Simulation summary

With r2SCAN+rVV10, we obtain for AgBS₂ in I-42d a G of 22 GPa and an elastic modulus of 61 GPa.

With r2SCAN+rVV10, we obtain for CuKS in Pnma a volume of 29 Å³ per atom.

Calculations on the (130) surface of Ti5NbN4 in Pmmm with r2SCAN meta-GGA yield a work function φ of 3.2 eV.

With r2SCAN+rVV10, we obtain for Cs2MgP2S6 in P21/c a net magnetic moment μ of 0.0 Bohr magnetons per atom.

Calculations on Ir₄Ru₄LaSr₂CsSi₄As₄ in P4/mmm with r2SCAN meta-GGA yield a compression modulus of 85 GPa.

Calculations on Bi₂OS₂ in P4/nmm with r2SCAN+D4 yield a G of 30 GPa and an elastic modulus of 79 GPa.

Calculations on InTa₈Te in P4/nmm with r2SCAN+rVV10 yield a crystal density of 14.13 g cm⁻³, an energy of cohesion of 7.24 eV per atom and a D(EF) of 0.936 per eV per atom.

With HSE06 hybrid DFT, we obtain for YbAl2O4 in P21 a net magnetic moment μ of 0.0 Bohr magnetons per atom.

Calculations on the (102) surface of ScNiIn in Pmma (no spin) with r2SCAN meta-GGA yield a surface formation energy of 1.4 J/m^2.

Calculations on VFe3B4 in Pmm2 with r2SCAN meta-GGA yield a maximum local magnetic moment of 2.12 μ_B, a volume magnetization μ0M of 1.09 T, a modulus of the electron spin polarization P(EF) of 30 % and an energy of the lowest non-ferromagnetic order relative to the ferromagnetic state of 32 meV per magnetic atom.

Calculations on cubic Laves phase Fe₂Sc with r2SCAN meta-GGA yield a net magnetic moment μ of 1.1 Bohr magnetons per atom. Experimentally, Fe2Sc (P63/mmc) has a saturation moment per atom of 0.7733 μB (powder, 4 K, magnetometry).

Calculations on Al2P2SeS7 in P-4 with HSE06+D3 yield a volume of 22 Å³ per atom.

With r2SCAN meta-GGA, we obtain for GaCo₂Ho in Pmma an E_f of -0.4 eV per atom.

With r2SCAN meta-GGA, we obtain for the (010) surface plane of ZnLi₂Na₂TeO₆ in C2/m a valence band maximum below the vacuum level of 4.4 eV.

With HSE06 hybrid DFT, we obtain for Sr3CaSe4 in Cmmm a calculated band gap of 3.0 eV.

With r2SCAN meta-GGA, we obtain for lithium tellurate in P4₁22 a crystal density of 4.51 g cm⁻³, a formation energy with respect to competing phases of -51 meV atom⁻¹ and an energy of cohesion of 4.08 eV per atom. Experiment gives it a density of 4.48 g/cm³ (tetragonal, distorted inverse spinel, measured density).

Calculations on Ga₈Pt₅Cs in P4/mbm with r2SCAN meta-GGA yield an E_f of -0.4 eV per atom.

With r2SCAN meta-GGA, we obtain for BiTa₄ in P4/nmm a G of 26 GPa and an elastic modulus of 71 GPa.

With PBEsol with Hubbard-I f levels, we obtain for RuEu₂H₆ in Fm-3m a calculated Eg in the Hubbard-I limit (zero or 4f-level-limited) of 1.3 eV.

Calculations on the (021) surface plane of Sn₃Ca₄Sr₅Na₂O₄ in Cmmm with r2SCAN+rVV10 yield a surface formation energy of 0.9 J/m^2.

With r2SCAN meta-GGA, we obtain for ordered In₂Se₁.₅S₁.₅ in I4₁md a calculated minimum vertical gap between the valence and conduction bands of 1.19 eV.

Calculations on CrY₈Sr₃F₃₂ in Cm with r2SCAN0 yield a volume of 13 Å³ per atom.

Calculations on BaLa5Sb2Te4 in P4/mmm with r2SCAN+rVV10 yield a mean specific surface energy of the Wulff polyhedron of 0.52 J/m^2, a largest {hkl} Wulff area fraction of 62 %, a flatness of the equilibrium crystal shape of 1.23, a Wulff shape elongation of 1, a sphericity of the equilibrium crystal shape of 0.80 and a formation energy of a 5 nm nanoparticle of -1.608 eV per atom.

Calculations on BiAsS₃ in P2₁/c with r2SCAN+rVV10 yield a calculated band gap of 1.7 eV.

With r2SCAN meta-GGA, we obtain for Mn₃Lu₂O₆ in P-1 a crystal density of 7.10 g cm⁻³, a formation energy with respect to competing phases of 113 meV atom⁻¹ and an energy of cohesion of 5.90 eV per atom.

Calculations on the (10-11) surface plane of CuPdY₃ in R3 with r2SCAN meta-GGA yield a surface formation energy of 1.1 J/m^2.

Calculations on AlSc₂SbS₆ in R-3 with r2SCAN+rVV10 yield a crystal density of 3.36 g cm⁻³ and an energy of cohesion of 4.74 eV per atom.

With r2SCAN meta-GGA, we obtain for the (001) surface plane of WAgBa₃O₆F in P2₁ a surface formation energy of 0.4 J/m^2.

With r2SCAN+rVV10, we obtain for Bi₄Sn₂Pt₃Rh₃ in P-3m1 a crystal density of 13.08 g cm⁻³, a formation energy with respect to competing phases of 15 meV atom⁻¹, an energy of cohesion of 4.75 eV per atom and a D(EF) of 0.49 per eV per atom.

With r2SCAN meta-GGA, we obtain for Li5Ag3Be4F16·4H2O in P1 a net magnetic moment μ of 0.0 Bohr magnetons per atom.

Calculations on ScCaBO₄ in Pnma with r2SCAN meta-GGA yield a net magnetic moment μ of 0.0 Bohr magnetons per atom.

With r2SCAN meta-GGA, we obtain for the (10-17) surface of CaGdO2 in R-3m a surface formation energy of 0.8 J/m^2.